We ran r2SCAN on Cd5ZnS4Se2 (Pmm2) and found that its me* is 0.14 m_e. We ran HSE06 on InGa2Se2 (Cm) (in the InGa2Te2 lattice) and found that its average DOS within approximately ±0.2 eV of the Fermi level is 0.232 states/eV per atom. When HfTiSn2S4Se4 (P1) is calculated with HSE06+D3(BJ), the formation enthalpy is -1.0 eV/atom. When Ca2AsCl (P4/mmm) is calculated with vdW-DF2 (remark: without LO-TO splitting), the highest phonon wavenumber at q = 0 (without LO–TO splitting) is 210 1/cm. We ran DD-r2SCANH on CdZn4Te5 (P3m1) and found that its calculated band gap is 2.1 eV. When IrCoAl2 (Fm-3m) is calculated with PBEsol+SOC, the calculated band gap is 0.0 eV. When A15 Nb3Ge (uniaxial strain ∥ [110]: -0.75%) is calculated with HSE06, the cell volume per atom is 17 Å³/atom. Experimentally, unstrained Nb3Ge (Pm-3n) has a volume of 17.25 Å³/atom (diffraction). When Co4Zn (I4/m) (at 8 gigapascals) is calculated with PBEsol, the cell volume per atom is 10 Å³/atom. We ran PBEsol on ScBi2SbS6 (P1) and found that its static dielectric constant is 35. We ran r2SCAN on ZrTa3Al2 (Fmm2) and found that its calculated band gap is 0.0 eV. We ran PET-OMat-S (machine-learned potential) on 2H-AlP ((0001) biaxial strain, ε∥ = +2%, ε⊥ = 0) and found that its strain energy Es is 10.34 meV atom⁻¹ and its average of the two in-plane principal stresses (tension taken as positive) is 3.790 GPa. We ran r2SCAN on stannite-type Cu2ZnSnS4 (uniaxial strain ∥ [100]: +3%) and found that its calculated band gap is 0.3 eV. We ran vdW-DF-cx on CaZnGeS4 (I-4) and found that its cell volume per atom is 22 Å³/atom. We ran BEEF-vdW on InBiO4 (Cmcm) and found that its formation enthalpy is -1.0 eV/atom. When Mo2IrSi3 (P4/mmm) (+3% (110) biaxial strain) is calculated with PET-OMat-S (machine-learned potential), the softest optical mode frequency at q = 0 (negative if unstable) is -40.77 1/cm. We ran r2SCAN on La4Te3SeCl4 (Fmm2) and found that its mh* (harmonic average over directions) is 0.462 m_e. We ran PET-OMat-S (machine-learned potential) on InAl3PAs3 (Pmm2) (at 8 gigapascals) and found that its cell volume per atom is 22 Å³/atom. We ran HSE06 on W2NiAl3 (R-3m) (uniaxial strain ∥ [0001]: -3%) and found that its calculated band gap is 0.0 eV. We ran PBEsol on NiY2SiO6 (R-3) and found that its largest single-site spin moment (m_max) is 1.564 μB. When VSe2 (R3m) (at 3 gigapascals) is calculated with LDA, the magnetic moment is 0.1 μ_B/atom. When RbInTe2 (I4/mcm) is calculated with r2SCAN, the softest optical mode frequency at q = 0 (negative if unstable) is 48.47 1/cm, the average lattice thermal conductivity at room temperature is 1.160 W/mK, the phonon thermal conductivity perpendicular to the c-axis at room temperature is 0.688 W/mK, the κph ∥ c at room temperature is 2.103 W/mK and the average κL at room temperature (isotopically pure) is 1.167 W/mK. When Nb2GaAl3 (R-3m) is calculated with PET-MAD-S 1.6 (machine-learned potential), the C44 is 90.82 GPa, the isotropic Poisson ratio (VRH) is 0.232, the longitudinal acoustic velocity (polycrystalline average) is 6.659 km/s, the transverse sound velocity vt of the polycrystalline aggregate is 3.933 km/s and the θD from the mean sound velocity is 520.4 K. We ran PBEsol on CsAlS2 (C2/c) (remark: without LO-TO splitting) and found that its highest phonon wavenumber at q = 0 (without LO–TO splitting) is 518 1/cm. We ran SevenNet-0 (machine-learned potential) on Na2ZnGeS3Te (Cm) (on the lattice of Ag2ZnGeS3Te) (remark: without LO-TO splitting) and found that its highest phonon wavenumber at q = 0 (without LO–TO splitting) is 365 1/cm. We ran SCAN on LiCa4B3N6 (Im-3m) and found that its cell volume per atom is 13 Å³/atom. When it is measured, the volume is 12.86 Å³/atom (diffraction). We ran r2SCAN on LaYAgAl (P4mm) and found that its average DOS within approximately ±0.2 eV of the Fermi level is 0.672 states/eV per atom, its average Fermi velocity is 3.453 10⁵ m/s, its Drude ħω_p (rms average over x, y and z) is 3.457 eV, its bare in-plane plasma frequency ωp,ab is 3.584 eV, its Drude plasma energy ħω_p along the c axis is 3.189 eV and its product of resistivity and electron mean free path, averaged over directions is 18.12 10⁻¹⁶ Ω m². We ran HSE06 on ZrSiN2O (Cc) and found that its calculated min. direct gap is 4.691 eV. When Ta2TiSi2C5 (P3m1) (-3% biaxial strain in the (11-20) plane) is calculated with PBEsol, the softest optical mode frequency at q = 0 (negative if unstable) is 49.49 1/cm. When AuBr3 (P-1) (at 3 gigapascals) is calculated with HSE06+D3 (remark: without LO-TO splitting), the highest phonon wavenumber at q = 0 (without LO–TO splitting) is 266 1/cm. When HfAl7 (Fm-3m) (on the lattice of HfGa7) is calculated with r2SCAN, the room-temperature resistivity is 18 μΩ-cm. We ran r2SCAN+rVV10 on HfNI (P4/nmm) and found that its cell volume per atom is 22 Å³/atom. When BeCdZnTe2Se (C2) is calculated with PET-OMat-S+D3(BJ) (machine-learned potential), the bulk modulus K is 53 GPa.